crystal & symmetry & system & observed & method & remark & result \\
\hline
CoFe & Cmme & - & CoFe (CuZn type, Pm-3m): saturation moment per atom = 2.35 μB (0 K, ordered state) & LDA & - & net magnetic moment μ 2.09 Bohr magnetons per atom \\
orthorhombic Pd$_3$PtMg$_2$ & #65 & biaxially strained by +0.75% in the (001) plane & - & HSE06 & - & calculated E$_{gap}$ 0.00 eV \\
cubic Zn$_3$Sn & #221 & - & - & OFR2 & - & DOS within ~0.2 eV of E$_F$ 0.360 states/eV per atom \\
Ti5Mo4 & P-3m1 & +2.4% biaxial strain in the (10-10) plane & - & PET-OMat-S (machine-learned potential) & - & energy relative to the unstrained structure 3.996 meV atom⁻¹; average in-plane normal stress (+ tensile, − compressive) 1.419 GPa \\
ε-Bi$_2$O$_3$ & #56 & - & volume = 17.62 Å³/atom (293 K, diffraction) & r2SCAN & - & mean atomic volume 18.1 A^3/atom \\
Ag & - & biaxially strained by -1.5% in the (111) plane & unstrained Ag (Fm-3m): band gap = 0 eV (a metal, no gap) & MS-PBEl & - & calculated E$_{gap}$ 0.00 eV \\
trigonal VNb$_2$S$_2$Se$_4$ & #156 & - & - & rev-vdW-DF2 & - & net magnetic moment μ 0.09 Bohr magnetons per atom \\
orthorhombic Cu$_2$GeS$_3$ & #44 & - & Cu2GeS3 (Cc): formation enthalpy = -213.7 kJ/mol (298 K, EMF with Cu4RbCl3I2 solid electrolyte) & LDA & doubtful: it includes the strain energy of another functional's geometry & ΔE$_f$ -0.44 eV/atom \\
Nb2Re7 & P-3m1 & - & - & PBEsol & - & ΔE$_f$ 0.08 eV/atom \\
monoclinic HI$_3$ & #11 & pressure: 4.5 GPa & - & sX-LDA & - & calculated minimum direct band gap 0.615 eV \\
cubic Cu$_3$Ti & #221 & - & - & PBEsol & - & softest optical mode frequency at q = 0 (negative if unstable) 138.4 1/cm \\
orthorhombic SnAg$_2$Cu$_3$ & #38 & - & - & PBEsol & - & calculated E$_{gap}$ 0.00 eV \\